Calculated properties

| Crystal | Space group | Case | Theory | Remark | V/N [Å³ per atom] | expt. |
|---|---|---|---|---|---|---|
| Cd4SSe2Te | Amm2 | - | r²SCAN | - | 29.5 | - |
| tetragonal cobalt monophosphide | No. 109 | - | CHGNet 0.3.0 (machine-learned potential) | doubtful: it relaxed to a cell whose proportions differ from the given one's by over 8% | 11.6 | CoP (Pnma): volume 11.66 Å³/atom (diffraction) |
| In2Al2N3As | Cm | - | BEEF-vdW | - | 16.2 | - |
| tetragonal Ba2InO3F | No. 129 | under biaxial strain of -1% in the (001) plane | GGA-PBEsol | - | 16.9 | - |
| orthorhombic RuPtO4 | No. 65 | under biaxial strain of +1.2% in the (001) plane | AM05 | - | 10.7 | - |
| SrMg2P2O8 | R-3 | - | GGA-PBEsol | - | 11.2 | - |
| trigonal SrCoO6Cl | No. 149 | - | GGA-PBEsol | - | 11.6 | - |
| rhombohedral Sc2Au3In2 | No. 166 | - | r2SCAN+SOC | - | 21.1 | - |